Simulation summary

| Crystal | Space group | Case | Theory | Remark | Result | experiment |
|---|---|---|---|---|---|---|
| Zr<sub>3</sub>SiO | Cmcm, No. 63 | - | r2SCAN meta-GGA | without LO-TO splitting | highest phonon wavenumber at q = 0 (without LO–TO splitting) 449 1/cm | - |
| Rb<sub>2</sub>SCl<sub>6</sub> | Fm-3m, No. 225 | -0.5% [111] uniaxial strain | PBEsol+D3(BJ) | - | computed band gap 1.91 eV | - |
| In<sub>2</sub>CuAgS<sub>4</sub> | I-42m, No. 121 | - | HSE06 hybrid DFT | - | electron band mass 0.14 m0 | - |
| Sr4MnPdO6 | C2/m | - | r2SCAN meta-GGA | - | magnetic moment per atom 0.33 μ_B/atom | - |
| CaRb<sub>2</sub>Cl<sub>4</sub> | I4/mmm, No. 139 | - | rSCAN | - | directionally averaged hole effective mass (harmonic mean) 2.662 m0 | - |
| K2NiF4-type ZrBa<sub>2</sub>O<sub>4</sub> | - | +2% [100] uniaxial strain | PET-MAD-S 1.6 (machine-learned potential) | - | volume per atom 17.1 Å^3/atom | unstrained ZrBa2O4 (I4/mmm): volume = 17.16 Å³/atom (diffraction) |
| Sc<sub>3</sub>Rb<sub>2</sub>KTe<sub>6</sub> | Cm, No. 8 | - | DFT (PBEsol) | - | bulk modulus B<sub>0</sub> 32 GPa | - |
| Pt<sub>4</sub>Ru<sub>3</sub>Fe | I4/mmm, No. 139 | - | r2SCAN meta-GGA | not the ground state; doubtful | G<sub>VRH</sub> 137.3 GPa; isotropic Young's modulus in the Voigt–Reuss–Hill (VRH) scheme 350.7 GPa; Γ-point frequency of the computational cell's topmost phonon branch 231.5 1/cm; Poisson's ratio (Voigt–Reuss–Hill average) 0.278; longitudinal wave speed c<sub>L</sub> in a polycrystal 5.202 km s⁻¹; isotropic aggregate V<sub>S</sub> 2.887 km s⁻¹ | - |